First-principles data

When LaAlH$_{6}$ [R-3m, #166] (under biaxial strain of +1% in the (0001) plane, other dimensions fixed) is calculated with HSE, the calculated band gap E$_{g}$ is 3.36 eV. We ran HSE on 21R-zinc sulfide [R3m, #160] (R3m configuration 1 prior to optimization) and found that its calculated band gap E$_{g}$ is 3.44 eV. Experiment gives ZnS (phase not stated) a band gap of 3.66 eV (300 K, direct). We ran GGA-PBE on TiNiCuAl [P4mm] (-1.2% biaxial strain in the (001) plane) (remark: doubtful) and found that its magnetization M is 0.16 Bohr magnetons per atom. When fluorite-type AuGa$_{2}$ is calculated with MS2, the DOS near E$_{F}$ (about ±0.2 eV) is 0.291 states/eV per atom and the average v$_{F}$ is 11.49 10⁵ m/s. We ran HSE06@PBE on BaSrZr$_{2}$O$_{6}$ [P4/mmm, #123] (P4/mmm atomic arrangement with 33% mixed pairs) and found that its calculated band gap E$_{g}$ is 5.12 eV. When RbVCl$_{3}$ [P6$_{3}$/mmc, #194] (+2.25% (0001) biaxial strain) is calculated with MACE-MPA-0 (machine-learned potential), the atomic volume is 27.7 Å3/atom. When unstrained RbVCl3 (P63/mmc) is measured, the volume is 25.77 Å³/atom (diffraction). We ran HSE on A-type Y2O3 [P-3m1] and found that its calculated band gap E$_{g}$ is 5.74 eV. In experiments on Y2O3 (Ia-3), the band gap is 5.6 eV (approximate). When Sr$_{3}$HfSn$_{2}$O$_{9}$ [Cmmm, #65] is calculated with GGA-PBEsol (remark: doubtful), the harmonic average of the effective mass of holes over crystal directions is 1.093 m0. We ran rev-vdW-DF2 on W$_{3}$O$_{5}$S$_{4}$ [Amm2, #38] and found that its formation energy per atom is -1.25 eV/atom. We ran DFT-LDA on NaSb$_{2}$ [C2/m, #12] and found that its DOS near E$_{F}$ (about ±0.2 eV) is 0.195 states/eV per atom. When Bi$_{2}$RuFeO$_{6}$ [R3, #146] (-3% strain applied along the [0001] axis) is calculated with DFT-LDA, the magnetization M is 0.39 Bohr magnetons per atom. We ran PET-OMat-S (machine-learned potential) on AgAu$_{2}$N [P4/mmm, #123] (remark: without LO-TO splitting) and found that its maximum zone-center phonon frequency (no LO-TO splitting) is 472 1/cm.